- hexagonal CaCdIn10 in P6/mmm: LDA calculated energy gap 0.0 eV
- orthorhombic-I HfO2 in Pbca, -0.8% biaxial strain parallel to (001): PBEsol unit cell dimension a 5.094 Å, lattice constant b 5.207 Å, c 10.12 Å, density 10.41 g cm⁻³, average nearest-neighbor distance ⟨d_NN⟩ 2.077 Å, minimum first-shell distance around O 2.038 Å [measured: HfO2 (Pbca): a = 5.06, b = 10.017, c = 5.228 Å (diffraction, on the paper's own axes); unstrained HfO2 (phase not stated): density 10.108 g/cm³ (X-ray diffraction)]
- HfSeS in P-3m1: PBE+D3(BJ) polycrystalline shear modulus in the Voigt-Reuss-Hill approximation 27.24 GPa, Young's modulus (Voigt–Reuss–Hill average) 65.87 GPa, C11 128.8 GPa, C12 23.52 GPa, C13 9.17 GPa
- orthorhombic ordered Cd0.5Zn0.5Te in Pmn2_1, +1% biaxial strain parallel to (001): PBEsol calculated lowest direct bandgap 0.725 eV
- tetragonal ordered In0.5Ga0.5N in P-4m2, under uniaxial strain of +3% in the [110] direction, other dimensions fixed: GFN1-xTB (tight binding) energy relative to the unstrained structure 5.140 meV atom⁻¹, axial stress under uniaxial loading (tensile positive) 3.646 GPa
- triclinic La5MnOs3O16 in P-1: r2SCAN magnetic moment 0.1 μB/atom
- Ni2In-type Co2Ge, P = 5 GPa: rev-vdW-DF2 density of states N(E) averaged over approximately E_F ± 0.2 eV 1.038 states/eV per atom
- Hf2TiS3Se3, 2D form, biaxially strained in plane by +3%: rev-vdW-DF2 valence band maximum below the vacuum level 6.1 eV
- rhombohedral Zr5C2N3 in R-3m: r2SCAN unit cell dimension a 3.282 Å, c 40.17 Å, density 6.941 g cm⁻³, average nearest-neighbor distance ⟨d_NN⟩ 2.305 Å
- orthorhombic FeSb2 in Pnnm: MACE-MPA-0 (machine-learned potential) mean atomic volume 20 A^3/atom [measured: volume 20.32 Å³/atom (diffraction)]
- Li2TaNbS6 in R-3: PBEsol unit cell dimension a 6.217 Å, c 16.52 Å, density 4.325 g cm⁻³, average nearest-neighbor distance ⟨d_NN⟩ 2.430 Å, minimum first-shell distance around Li 2.480 Å, maximum first-shell bond length around lithium 2.636 Å
- tetragonal ordered BaZr0.5Ti0.5O3 in P4/mmm, -2% biaxial strain parallel to (110): r2SCAN mean atomic volume 13 A^3/atom
- HfSTe, 2D form, biaxially strained in plane by +2.4%: PBE (remark: without LO-TO splitting) highest-frequency Γ mode without LO–TO splitting 269 1/cm
- B3 AlP: AM05 calculated lowest direct bandgap 3.379 eV [measured: smallest direct gap 3.62 eV (zincblende, 298 K)]
- NaLiTa2O6 in R32, +4.5% uniaxial strain along [1-100], other dimensions held: PBE energy relative to the unstrained structure 16.54 meV atom⁻¹, axial stress under uniaxial loading (tensile positive) 9.157 GPa
- monoclinic Zn2Cr3MnO8 in C2/m: PBE+U mean atomic volume 11 A^3/atom